Nb2C (space group P-3m1), (11-20) surface, 6.3 Å film
functional: DFT-PBE
surface energy per unit area: 3.04 J/m^2

GaIn5Se4S2 (space group Cm), sheet, 1 ML
functional: SevenNet-l3i5+D3(BJ) (machine-learned potential)
energy of cleavage: 0.27 J/m^2

GeBi2Te4 (space group R3m), silicon-for-bismuth substitution (SiBi) (site 2 of 2), 1/8 substitution
functional: rev-vdW-DF2
computed widest gap in the density of states around E_F: 0.338 eV
computed energy of the lowest unoccupied state relative to the highest occupied state: 0.000 eV
expt.: undoped GeBi2Te4 (R-3m): optical gap 0.23 eV (298 K)

boron nitride (space group P-6m2), sheet, 3 ML
functional: rev-vdW-DF2
nearest-neighbor distance averaged over all atoms: 1.450 Å
height difference Δz between the highest and lowest atoms: 6.540 Å
average layer spacing d_avg: 3.270 Å

Si3C2 (space group Cm)
functional: PET-OMAD-S (machine-learned potential)
V/N: 11.8 A^3/atom

alpha-cristobalite SiO2 (space group P41212), (001) surface, 7.0 Å film
functional: PBE+D3(BJ)
ionization potential: 8.08 eV
expt.: SiO2 (amorphous): ionisation energy 9.4 eV

MgCd4HgSe6 (space group Cm)
functional: SevenNet-0 (machine-learned potential)
formation energy per atom: -0.66 eV atom⁻¹

rocksalt calcium monoselenide (space group Fm-3m), (001)-oriented surface, slab thickness = 5.9 Å
functional: DFT-PBE
ionization potential: 4.94 eV

HfCoSi (space group F-43m), (110) surface, 8.2 Å film
functional: DFT-PBE
WF: 3.76 eV

FePtGa2 (space group P4/mmm)
functional: DFT-PBEsol
frequency of the lowest Γ-point optical mode (negative values denote imaginary frequencies): 87.58 1/cm

SnCu4Mg (space group F-43m), lithium-for-magnesium substitution (LiMg), 1/4 substitution
functional: DFT-PBE
remark: doubtful
density of electronic states g(E) within roughly 0.4 eV on either side of the Fermi level: 0.247 states/eV per atom

HfTiO4 (space group I-4m2)
functional: DFT-PBEsol
computed minimum direct band gap: 2.580 eV

rutile TiO2 (space group P42/mnm), (100) surface, 6.9 Å film
functional: DFT-PBE
remark: doubtful: it includes the strain energy of another functional's geometry
surface energy per unit area: 0.71 J/m^2
expt.: TiO2 (rutile, P42/mnm): mean surface energy 2.2 J/m² (calorimetry)

KH2N (space group P42/ncm)
functional: DFT-PBEsol
V/N: 12.4 A^3/atom
expt.: KH2N (P21/m): volume 13.86 Å³/atom (diffraction)

TaNbVN3 (space group Amm2)
functional: DFT-PBE
remark: doubtful: it includes the strain energy of another functional's geometry
formation energy per atom: -1.14 eV atom⁻¹

SnCuO2 (space group P4mm), sheet, 2 ML
functional: PBE+D3(BJ)
remark: doubtful
WF: 5.06 eV

MoW2Si6 (space group C2/m), (001)-oriented surface, slab thickness = 17.9 Å
functional: WC
WF: 3.89 eV

vanadium(IV) selenide (space group P-3m1)
functional: DFT-r2SCAN
remark: not the ground state
net magnetization: 0.34 μB per atom

FeOCl-type zirconium nitride bromide, sheet, 3 ML
functional: DFT (LDA)
electron band mass: 0.29 m0

Sb4Te5Se (space group Pm)
functional: PBE+D3(BJ)
K_0: 39 GPa

ReTi2B2 (space group P4/mbm), neutral rhenium on the titanium site (ReTi), 30-atom supercell, elemental reference states
functional: DFT-PBEsol
formation enthalpy: 0.78 eV

Mo5As4 (space group I4/m), neutral arsenic vacancy (VAs), supercell size: 27 atoms, chemical potential limit: Mo-rich
functional: DFT-r2SCAN
formation enthalpy: 2.31 eV

BiSnCu2 (space group P-6m2), arsenic-for-tin substitution (AsSn), 1/8 substitution
functional: PET-MAD-S 1.6 (machine-learned potential)
ΔE_sub: 0.26 eV

Cd2HfSnO6 (space group Cm)
functional: SevenNet-0 (machine-learned potential)
V/N: 14.1 A^3/atom